DFT results

## niobium arsenide Nb₃As (space group Pm3̄n, cubic)
BEEF-vdW results
formation energy: -0.3 eV per atom

## K2H2Te (space group C2/c)
MACE-MPA-0 (machine-learned potential) results
shear modulus (Hill average): 3.62 GPa
Young's modulus (Hill average): 9.95 GPa
Poisson's ratio (Hill average): 0.376
longitudinal speed of sound in a polycrystal: 2.718 km/s
transverse speed of sound in a polycrystal: 1.214 km/s
elastic Debye temperature: 134.1 K

## tetragonal perovskite monostrontium ruthenate (space group I4/mcm, tetragonal), uniaxial strain ε = +1% along [001]
DFT-r2SCAN results
lattice constant a: 5.498 Å
lattice constant c: 8.056 Å
density: 6.455 g/cm³
mean distance to the nearest neighbour: 2.101 Å
shortest distance from O to its first shell of neighbours: 1.977 Å
longest distance from O to its first shell of neighbours: 2.014 Å
experiment: unstrained SrRuO3 (orthorhombic, Pnma): density = 6.484 g/cm³

## gallium bismuth antimonide Ga₂BiSb (space group P4̄m2, tetragonal)
DFT-HSE06 results
remark: doubtful: it includes the strain energy of another functional's geometry
energy of mixing from GaSb and GaBi in the F-43m structure: 7.238 meV/atom

## CaTe (calcium monotelluride) (space group P6₃/mmc, hexagonal), pressure: 1.5 GPa, input prototype: NiAs
DFT-r2SCAN results
volume: 32 Å³ per atom
experiment: CaTe (Fm-3m) at ambient pressure: volume = 31.93 Å³/atom (diffraction)

## TiMnIrSn intermetallic (space group F4̄3m, cubic)
DFT-r2SCAN results
highest zone-centre vibration of the computed cell: 282.8 cm⁻¹

## TaAlSn intermetallic (space group Imma, orthorhombic)
PET-OMat-S (machine-learned potential) results
formation energy: 0.1 eV per atom

## spinel magnesium orthogermanate, uniaxial strain ε = +3.6% along [001]
DFT-r2SCAN results
energy relative to the unstrained cell: 8.565 meV/atom
uniaxial stress, positive in tension: 7.914 GPa